Simulation summary

crystal & symmetry & experiment & method & bulk elastic modulus [GPa] \\
\hline
tetragonal Ti9Li4O20 & I41/a & - & r2SCAN+U & 81 \\
orthorhombic FeLa3O6 & Cmc21 & - & r2SCAN+U & 123 \\
orthorhombic IrFe5 & Cmmm & - & r2SCAN & 202 \\
BaInPb & P63/mmc & - & r2SCAN & 32 \\
scheelite-type ScVO4 & I41/a & ScVO4 (zircon, I41/amd): bulk modulus 178 GPa (300 K, high-pressure powder XRD) & r2SCAN & 174 \\
triclinic Fe2GeO5 & P-1 & - & r2SCAN+U & 143 \\
orthorhombic Ge3Se4 & P212121 & - & r2SCAN+rVV10 & 19 \\
Hg3Te2Cl2 & I213 & - & r2SCAN+rVV10 & 25 \\
rhombohedral Ca2AsI & R-3m & - & r2SCAN+rVV10 & 36 \\
monoclinic SiPN3 & P21 & - & r2SCAN & 147 \\
orthorhombic NiMo3B3 & Cmcm & - & r2SCAN & 319 \\
triclinic Fe3H9S2O15 & P1 & - & r2SCAN+U+rVV10 & 61 \\
cubic cobalt rhodite & Fd-3m & - & r2SCAN+U & 201 \\
cubic AlCoDy4 & F-43m & - & r2SCAN & 63 \\
rhombohedral MoCu6O8 & R-3 & - & r2SCAN+U+rVV10 & 157 \\
hexagonal Ga3ZnTi5 & P63/mcm & - & r2SCAN & 124 \\
monoclinic Li4O3H3Br & P21/m & - & r2SCAN & 22 \\
orthorhombic CdLaCsTe3 & Cmcm & - & r2SCAN & 17 \\
tetragonal BeCdSi2N4 & I-4 & - & r2SCAN & 203 \\
tetragonal AlSr2O3F & P4/nmm & - & r2SCAN & 118 \\
Nb3Se2 & I4/mmm & - & r2SCAN+rVV10 & 76 \\
tetragonal InCu2BS4 & I-42m & - & r2SCAN & 95 \\
antipovite (Cu5O10P2) & - & - & r2SCAN+U+rVV10 & 96 \\
tetragonal GaHg2AgTe4 & I-42m & - & r2SCAN+rVV10 & 46 \\
tetragonal SnHg2Se4 & I-4 & - & r2SCAN+rVV10 & 35 \\
FePt2 & I4/mmm & - & r2SCAN & 234 \\
triclinic AuCuF5 & P-1 & - & r2SCAN+U & 41 \\
monoclinic RbBSe3 & P21/c & - & r2SCAN & 16 \\
Ti3B4 & Immm & - & r2SCAN & 233 \\
trigonal VAl2Te4 & P-3m1 & - & r2SCAN+rVV10 & 31 \\
tetragonal MgKAs & P4/nmm & - & r2SCAN+rVV10 & 32 \\
monoclinic Ta2SeS2 & P21/m & - & r2SCAN & 88 \\